Simulation summary

According to HSE06, P substituting for Se in Pb2SeTe in R3m (1 in 7) has a calculated maximum gap around the Fermi energy of 1.026 eV and a calculated HOMO-LUMO gap of 0.000 eV. When undoped PbSe0.5Te0.5 (alloy, Fm-3m) is measured, the band gap is 0.3 eV (300 K, optical gap).

At the PBEsol level, PtPd5Cu6 in Cmmm shows a ΔH_f of -0.11 eV atom⁻¹.

At the MACE-MPA-0 (machine-learned potential) level, Bi at the Mo position (site 4 of 4) in Mo2S3Te in Pmm2 (1 in 8) (remark: doubtful: it includes the strain energy of another functional's geometry) shows a substitutional energy of 5.25 eV.

According to r2SCAN, Sn substituting for In in InGa2AlSb4 in C2 (1 in 6) has a cell parameter a of 8.866 Å, a lattice constant b of 12.55 Å, a c of 4.422 Å, a ⟨d_NN⟩ (dopant site, 4-fold coordination) of 2.820 Å and a per-atom volume change ΔV/V_0 of 0.770 %.

At the HSE06 level, the (100) surface of Li2BaGeO4 in I-42m (5.4 Å film) shows an electron affinity χ of 2.17 eV.

At the PBEsol level, aluminium monotelluride in Fm-3m shows an incompressibility of 59 GPa.

According to PBEsol, the (110) surface of CoPt3 in Pmmm (6.6 Å film) has a density of states within about 0.2 eV of the Fermi energy of 1.410 states/eV per atom and a highest spin moment of any atom of 2.088 μ_B.

According to r2SCAN, a (110) film of CaYPt2 (about 10 Å thick (on the ordered crystal's own axes), with Cd for the outermost Ca) (remark: doubtful) has a density of states within about 0.2 eV of the Fermi energy of 0.430 states/eV per atom.

At the TM level, the Hf5N4(10-11) surface in R-3m (11.0 Å film) (remark: doubtful: it includes the strain energy of another functional's geometry) shows a surface energy per unit area of 2.38 J/m2.

According to HSE06, Ti3IrRh2 in P4/mmm has a calculated E_gap of 0.00 eV.

At the HSEsol level, the Hf3Nb2C3N2(110) surface in I4/mmm (9.0 Å film) shows a calculated E_gap of 0.00 eV.

According to r2SCAN+rVV10, a neutral vacant Zr site in Zr2IrCo in R-3m (32-atom cell, from the pure elements) (remark: doubtful: it includes the strain energy of another functional's geometry) has a defect formation energy of 3.13 eV.

According to PET-MAD-S 1.6 (machine-learned potential), the NbMoN2(11-20) surface in P63/mmc (4.3 Å film) has a surface energy per unit area of 2.81 J/m2.

According to r2SCAN, a neutral Pt vacancy in Ba4PtPdBr2 in P2/m (32-atom cell, from the pure elements) has a defect formation energy of 2.09 eV.

According to r2SCAN, a neutral C interstitial in SnSi6C7 in R3 (28-atom cell) has a net μ_spin per cell of 2 μ_B and a highest spin moment of any atom of 0.314 μ_B.

According to HSE06, K2MgZrSe3S in Pm has a calculated E_gap of 1.78 eV.

According to r2SCAN, the Hf2FeIn(110) surface in P4/mmm (10.7 Å film) has a density of states within about 0.2 eV of the Fermi energy of 0.683 states/eV per atom.

According to r2SCAN+SOC, Sr at the Ba position in BaNb4O6 in P4/mmm (1 in 4) has a density of states within about 0.4 eV of the Fermi energy of 0.232 states/eV per atom.

According to LDA, a (100)-oriented slab of IrCu (about 11 Å thick ({111} on the underlying cubic axes)) has a vacuum work function of 5.33 eV.

At the HSE12 level, the TiAgAl2(100) surface in I-4m2 (5.8 Å film) shows a vacuum work function of 4.00 eV.

At the rev-vdW-DF2 level, hexagonal-diamond Ge in P63/mmc shows a strong optical absorption onset E_onset at 10 μm⁻¹ of 1.414 eV, an optical reflectance for 589 nm light of 48.47 %, an index of refraction n for 589 nm light of 5.110, an optical constant k at λ = 589 nm of 1.528, an index of refraction n for 193 nm light of 0.838 and an optical constant k at λ = 193 nm of 2.477. In the lab, Ge (Fd-3m) shows a refractive index of 4.1 (approximate).

According to PET-OMAD-S (machine-learned potential), Au6AgIn3 in P21/m (remark: without LO-TO splitting) has a highest-frequency Γ mode without LO–TO splitting of 174 cm⁻¹.

At the HSE06 level, TiTa2Nb2 in C2/m shows a density of states within about 0.2 eV of the Fermi energy of 1.146 states/eV per atom.

At the HISS level, the RhNi3Si2(010) surface in Pmc21 (6.9 Å film) shows a density of states within about 0.2 eV of the Fermi energy of 0.213 states/eV per atom.